According to DFT-PBEsol, a vanadium dopant on a Cr site in a sheet of Mn2CrO6 (site fraction 1/4) has a calculated largest gap near EF of 0.513 eV and a calculated highest occupied to lowest unoccupied eigenvalue gap of 0.000 eV.
According to r2SCAN+rVV10, a sheet of H4CdZnO4 (P2/m) (2 layers) has an E_vac − E_CBM of 1.6 eV.
At the DFT (LDA) level, half-Heusler NiScSb shows a calculated largest gap near EF of 0.295 eV and a calculated highest occupied to lowest unoccupied eigenvalue gap of 0.295 eV. As measured, NiScSb (F-43m) has a band gap of 0.38 eV (Arrhenius fit of resistivity).
According to DFT-r2SCAN, In3AlNP3 (Amm2) has a mean atomic volume of 22 Å³ per atom.
According to DFT-r2SCAN, ZrTiHfSe4Te2 (Cm) (remark: doubtful: it includes the strain energy of another functional's geometry) has an energy relative to the composition-weighted average of Hf2ZrSe4Te2 and Ti2ZrSe4Te2 in their C2/m forms of 4.915 meV atom⁻¹.
According to DFT-r2SCAN, Zn substituting for B in RbMgBO3 (P63/mmc) (1 in 6) has a cell length a of 5.437 Å, a unit-cell parameter c of 5.708 Å, a ⟨dNN⟩ (dopant site, 3-fold coordination) of 1.843 Å and a change in average atomic volume of 4.893 %.
At the AM05 level, ordered Cd0.4Zn0.6S (R3m) shows a mean atomic volume of 22 Å³ per atom.
At the revPBE level, a H_{i}× center in GaInPSb (R3m) (28-site supercell) shows an electronic density of states near the Fermi level (within about 0.4 eV) of 0.180 states/eV per atom.
According to DFT-PBE, Ga substituting for Al (site 3 of 5) in WMoAl10 (P312) (1 in 30) has an electronic density of states near the Fermi level (within about 0.4 eV) of 0.193 states/eV per atom.
At the DFT-r2SCAN level, a 2D form of Hf2SSe2Te shows a cell length a of 3.794 Å, a cell parameter along the b axis of 6.558 Å and a thickness d from the bottommost to the topmost atom of 3.358 Å.
According to PBE+D3(BJ), a P_{Se} center (site 1 of 3) in Sn4HfS7Se3 (P1) (site fraction 1/6) (remark: doubtful: the moment doesn't fit the electron count, so bands are partly filled on this k-mesh) has a total magnetic moment per cell of 0.888 μ_B and a maximum local spin moment of 0.144 μ_B.
According to DFT (LDA), a 2D form of NaGeI3 (P21/m) (2 layers thick) has a calculated bandgap of 2.5 eV.
According to DFT-PBEsol, a Zr_{Ti}× center in ordered Zr0.5Ti0.5Si (Pmn21) (32-site supercell) has an electronic density of states near the Fermi level (within about 0.4 eV) of 0.354 states/eV per atom.
At the DFT-PBEsol level, a V_{I}× center in matlockite-type BaFI (24-site supercell) shows a total magnetic moment per cell of 1 μ_B and a maximum local spin moment of 0.014 μ_B.
At the HSE06+D3(BJ)-ATM level, the (10-10) facet of w-AlN (13.5 Å slab) shows an ionisation energy of 6.4 eV. Measurements on AlN (P63mc) find an ionisation energy of 9.5 eV (air-exposed epitaxial film, unchanged after sputter and anneal, synchrotron ARUPS).
According to PBEsol+D3(BJ), BiNaSe2 (I41/amd) (remark: doubtful: it includes the strain energy of another functional's geometry) has a heat of formation of -0.7 eV atom⁻¹.
At the PET-OMAD-S+D3(BJ) (machine-learned potential) level, Sc2GaIn3N6 (C2/m) shows a mean atomic volume of 11 Å³ per atom.
According to DFT-PBEsol, a neutral N interstitial in rock-salt ScN (Fm-3m) (54-atom cell) has an electronic density of states near the Fermi level (within about 0.4 eV) of 0.086 states/eV per atom.
At the DFT-PBEsol level, the (100) surface of LiMnAs (P4/nmm) (9.6 Å film) (remark: not the ground state) shows a calculated bandgap of 0.0 eV.
According to r2SCAN+D3(BJ), a Bi_{Ta} center in 1T-TaS2 (25% Bi doping) has an electronic density of states near the Fermi level (within about 0.4 eV) of 0.330 states/eV per atom.
At the PET-MAD-S 1.6+D3(BJ) (machine-learned potential) level, the (11-20) facet of wurtzite HgSe (8.9 Å slab) shows a surface formation energy of 0.3 J/m2.
According to DFT-PBE, the (110) facet of thortveitite-type In2Si2O7 (5.2 Å slab) has an E_vac − E_CBM of 5.3 eV.
At the DFT-PBE level, the (100) facet of ZnAgZrC2 (I-4m2) (6.1 Å slab) shows a calculated bandgap of 0.0 eV.
According to DFT-PBE, a neutral Be vacancy in Be2Li (Fd-3m) (48-atom cell) has an electronic density of states near the Fermi level (within about 0.4 eV) of 0.271 states/eV per atom.
According to PW91, a V_{Hf}× center in a sheet of HfNBr (24-site supercell) (remark: doubtful: the moment doesn't fit the electron count, so bands are partly filled on this k-mesh) has a total magnetic moment per cell of 1.775 μ_B and a maximum local spin moment of 0.479 μ_B.
At the PET-MAD-S 1.6 (machine-learned potential) level, a P_{S} center in ordered MoS0.5Te1.5 (P3m1) (site fraction 1/4) (remark: doubtful: it includes the strain energy of another functional's geometry) shows an energy of substitution of 1.0 eV.
According to DFT-PBEsol, an Au_{Pd} center in PdSr2O3 (Immm) (site fraction 1/5) has an energy of substitution of 1.0 eV.
According to DFT (LDA), the (001) facet of rutile HfO2 (8.0 Å slab) has an E_vac − E_CBM of 2.6 eV. Experiment gives HfO2 (phase not stated) an electron affinity of 2.7 eV.
According to DFT (LDA), V3Sb2 (R-3m) has a heat of formation of -0.1 eV atom⁻¹.
At the PET-OMat-S+D3(BJ) (machine-learned potential) level, S substituting for Se (site 3 of 4) in W3MoSe8 (Pmm2) (1 in 16) shows an energy of substitution of -0.6 eV.
According to PBE+D3(BJ), InS (P-6m2) has a calculated minimum direct band gap of 0.751 eV. In experiments on InS (β, orthorhombic), the smallest direct gap is 2.58 eV.
At the PBE+D3(BJ) level, a Sb_{Se} center (site 2 of 3) in GaIn3Se3S (P3m1) (site fraction 1/12) (remark: doubtful) shows a total magnetic moment per cell of 0.222 μ_B and a maximum local spin moment of 0.043 μ_B.